Compound  Space group  System  Theory  Remark  Result  measured
RbYV2O6  P4/mmm  -  PET-OMat-S (machine-learned potential)  -  average volume per atom 12 Å³ per atom  -
CdF2  -  sheet  GGA-PBEsol  -  lowest Γ-point phonon frequency excluding acoustic modes (imaginary reported as negative) 260.9 cm^-1  -
CuSbCl₄  C2/m  -  r²SCAN+D3(BJ)-ATM  -  ΔE_f -0.8 eV per atom  -
TiInO3  R3c  -  SevenNet-l3i5 (machine-learned potential)  -  elastic constant C44 43.02 GPa  -
Pb₂SSe  P4/mmm  -  GGA-PBE  -  calculated minimum direct energy gap 0.364 eV  PbS0.5Se0.5 (alloy, Fm-3m): band gap 0.33 eV (300 K)
FeMoPBi  P3m1  under +1.12% shear between [0001] and [11̄00]  GGA-PBEsol  -  Fermi-level density of states 1.015 states/eV per atom; ⟨v_F⟩ 2.215 10⁵ m/s; near-E_F spin polarization -50.24 %; largest single-site spin moment (m_max) 1.292 μ_B; E(ε) − E(0) 0.489 meV atom⁻¹; stress in shear 0.850 GPa  -
Ge₅SiC₂  R3m  +2% (0001) biaxial strain  GGA-PBE  -  electronic DOS in a window of about ±0.2 eV centered on the Fermi energy 0.057 states/eV per atom; E(ε) − E(0) 8.058 meV atom⁻¹; average in-plane normal stress (+ tensile, − compressive) 3.637 GPa  -
NbMoS₃Se  P3m1  +3.6% equibiaxial strain in (0001), other strain components zero  GFN1-xTB (tight binding)  doubtful: it relaxed to a cell whose proportions differ from the given one's by over 8%  electronic DOS in a window of about ±0.2 eV centered on the Fermi energy 0.797 states/eV per atom; E(ε) − E(0) 21.25 meV atom⁻¹; average in-plane normal stress (+ tensile, − compressive) 5.002 GPa  -
Ga₅Al₃Se₈  P3m1  -  MACE-MPA-0+D3(BJ) (machine-learned potential)  -  lowest Γ-point phonon frequency excluding acoustic modes (imaginary reported as negative) 14.98 cm^-1  -
Zn4GeSiO8  I-4  +0.75% uniaxial strain along [001]  GGA-PBEsol  -  average Poisson strain -0.281 %  -
Sn₂S₂TeSe  P3m1  -  PBE+D3(BJ)  -  lattice parameter a 3.797 angstrom; unit-cell edge length c 24.25 angstrom; volumetric mass density 5.574 g cm⁻³; mean nearest-neighbour distance 2.693 angstrom  -
ZrSiGe2  P-4m2  -  SevenNet-l3i5 (machine-learned potential)  doubtful: it relaxed to a cell whose proportions differ from the given one's by over 8%  lowest Γ-point phonon frequency excluding acoustic modes (imaginary reported as negative) 31.08 cm^-1  -
In₂GaSc₃S₉  -  2D sheet  GGA-PBEsol  doubtful  CBM depth below vacuum 5.4 eV  -
Ga₃Al₃NP₅  Cm  -  PBE0@PBE  -  calculated energy gap 1.4 eV  -
Ta₃Mo₅  Pmmm  -  PET-MAD-S 1.6 (machine-learned potential)  -  arithmetic mean of the Voigt and Reuss shear moduli 82.14 GPa; VRH Young's modulus 213.3 GPa; Poisson's ratio from the Hill-averaged bulk and shear moduli 0.298; polycrystalline longitudinal sound velocity 4.713 km/s; aggregate shear-wave velocity V_S 2.526 km/s; Θ_D (elastic) 330.0 K  -
CsCl-type cobalt aluminide  -  -  GGA-PBE  -  average volume per atom 12 Å³ per atom  -
PbSiC2  P3m1  -0.5% biaxial strain in the (10-10) plane  GGA-PBE  -  average volume per atom 14 Å³ per atom  -
W6Ag  Fmmm  +0.8% biaxial strain in the (100) plane  GGA-PBEsol  -  distance from Ag to its farthest first-shell neighbor 3.283 angstrom; strain component in the direction normal to (100) -0.680 %  -
inverse perovskite Ti₃InC  -  -  GGA-PBEsol  -  lattice parameter a 4.200 angstrom; volumetric mass density 6.062 g cm⁻³; mean nearest-neighbour distance 2.274 angstrom  a = 4.199 Å (perovskite)
In2PSb  R3m  at 1 GPa  GGA-PBE  -  electronic DOS in a window of about ±0.2 eV centered on the Fermi energy 0.056 states/eV per atom  -
Cd₄GeSiO₈  I4̄  -  GGA-PBEsol  -  volumetric mass density 5.756 g cm⁻³; mean nearest-neighbour distance 1.847 angstrom; lattice parameter a 7.584 angstrom; unit-cell edge length c 6.804 angstrom; average Cd-site bond length (4 nearest neighbors) 2.197 angstrom  -
GeSb₂S₄  -  2D sheet, strained +1% along both in-plane axes  rev-vdW-DF2  -  E(ε) − E(0) 1.248 meV atom⁻¹; average in-plane stress σ_2D (+ tensile, − compressive) 1.113 N/m  -
Ca₃Zn₂O₅  R3̄m  -  r²SCAN  -  m_e* 0.37 m₀  -
cubic BaTiO3  Pm-3m  +2% biaxial strain in the (001) plane  PBEsol+U  -  E(ε) − E(0) 10.05 meV atom⁻¹; average in-plane normal stress (+ tensile, − compressive) 6.269 GPa  -
ZrMoSe₂Te₂  -  2D sheet, constrained to the ZrVSe₂Te₂ lattice  HSEsol  -  calculated energy gap 0.0 eV  -
WMoSe₂Te₂  P6̄m2  -  GGA-PBEsol  -  calculated energy gap 0.8 eV  -
TaMoSeTe3  -  sheet, +0.5% uniaxial strain in its plane, at right angles to a shortest lattice vector  MACE-MPA-0 (machine-learned potential)  -  E(ε) − E(0) 0.169 meV atom⁻¹; σ_2D (uniaxial, tensile positive) 0.294 N/m  -
alpha-quartz-type carbon dioxide  -  pressurized to 9 GPa  r²SCAN  -  calculated minimum direct energy gap 7.427 eV  -
PtGe2  Pnnm  -2% biaxial strain in the (001) plane  GGA-PBEsol  -  average volume per atom 17 Å³ per atom  unstrained PtGe2 (Pnnm): volume 17.39 Å³/atom (diffraction)
CsCl-type YAu  -  constrained to the YZn lattice  r²SCAN  -  electronic DOS in a window of about ±0.2 eV centered on the Fermi energy 0.521 states/eV per atom; ⟨v_F⟩ 6.844 10⁵ m/s  -
CrMoO₆  P4mm  -  PET-OMAD-S (machine-learned potential)  without LO-TO splitting  maximum zone-center phonon frequency (no LO-TO splitting) 1047 cm^-1  -
MgCdZn8Se10  P3m1  -1.5% biaxial strain in the (10-10) plane  r²SCAN  -  calculated minimum direct energy gap 1.562 eV  -